alpha-titanium in P6₃/mmc | DFT (PBE) | volume per atom 17.3 Å3/atom; vs lab value: volume 17.64 Å³/atom (diffraction)